Q: What does GGA-PBE give for W3BC4 (R3m)?
A: The volume is 10 Å³/atom.

Task: estimate the HSEsol result for BaCaP2Se6 (P2_1).
Answer: volume 26 Å³/atom

Q: What does r²SCAN give for Rh5Ga2Si (Pbam)?
A: The volume is 13 Å³/atom.

Task: estimate the r²SCAN result for Cs3Pd6Te2Se6 (Amm2).
Answer: volume 32 Å³/atom

Q: What does r²SCAN give for ScCo2In (Fm-3m)?
A: The volume is 15 Å³/atom.

Task: estimate the r²SCAN result for CdRhF7 (Cmcm).
Answer: volume 15 Å³/atom

Q: What does r²SCAN give for K7Cu2F11 (Amm2)?
A: The volume is 17 Å³/atom.

Task: estimate the GGA-PBE result for Rb2PdCl4 (P4/mmm).
Answer: volume 35 Å³/atom

Task: estimate the r²SCAN result for K3YIr2O9 (P6_3/mmc).
Answer: volume 15 Å³/atom

Task: estimate the r2SCAN+U result for Na4FeO5 (P-1).
Answer: volume 11 Å³/atom

Task: estimate the GGA-PBE result for tetragonal TlInSe2 (I4/mcm).
Answer: volume 30 Å³/atom
When TlInSe2 (I4/mcm) is measured, the volume is 27.77 Å³/atom (diffraction).

Task: estimate the GGA-PBE result for KRh2P2 (I4/mmm).
Answer: volume 20 Å³/atom
Measurements on it find a volume of 19.59 Å³/atom (diffraction).

Q: What does r2SCAN+U give for CoFe2GeO6 (R3)?
A: The volume is 10 Å³/atom.

Task: estimate the r²SCAN result for LiEu4MgN2 (R-3m).
Answer: volume 25 Å³/atom

Q: What does r2SCANh give for BaTi(AsO4)2 (C2/m)?
A: The volume is 15 Å³/atom.

Task: estimate the r2SCAN+D4 result for Ga2Te3 (Cc).
Answer: volume 31 Å³/atom

Task: estimate the r2SCANh result for Ca2TiSnO6 (R3).
Answer: volume 13 Å³/atom

Task: estimate the r²SCAN result for PtRuO4 (Cmmm).
Answer: volume 11 Å³/atom

Q: What does r²SCAN give for Ag2BaGeTe4 (I222)?
A: The volume is 33 Å³/atom.

Q: What does r²SCAN give for ScTiO3 (Pnma)?
A: The volume is 10 Å³/atom.

Task: estimate the GGA-PBE result for trigonal Li2ZrF6.
Answer: volume 12 Å³/atom
As measured, it has a volume of 11.09 Å³/atom (diffraction).

Q: What does r2SCAN+rVV10 give for Ca4InBr2Cl (I4/mmm)?
A: The volume is 29 Å³/atom.

Task: estimate the r2SCAN+U result for LaMnOsO6 (P312).
Answer: volume 13 Å³/atom

Q: What does HSE give for LaAsS (Pnma)?
A: The volume is 24 Å³/atom.

Task: estimate the GGA-PBE result for WIr (Cmcm).
Answer: volume 15 Å³/atom
In the lab, WIr (Pmma) shows a volume of 14.78 Å³/atom (diffraction).

Task: estimate the GGA-PBE result for DyPdSb (F-43m).
Answer: volume 24 Å³/atom

Task: estimate the r2SCAN+rVV10 result for CuCoO2(OH)2 (Pm).
Answer: volume 7 Å³/atom

Q: What does r²SCAN give for KH4BO4 (I4_1/a)?
A: The volume is 10 Å³/atom.

Q: What does r²SCAN give for Li5CuS3 (P4/nmm)?
A: The volume is 15 Å³/atom.

Q: What does r²SCAN give for RbCo4O8 (P63/mmc)?
A: The volume is 14 Å³/atom.

Q: What does r²SCAN give for Ti6FeSb (P4_2/mnm)?
A: The volume is 17 Å³/atom.

Q: What does r²SCAN give for TcMnP2 (Pmn2_1)?
A: The volume is 13 Å³/atom.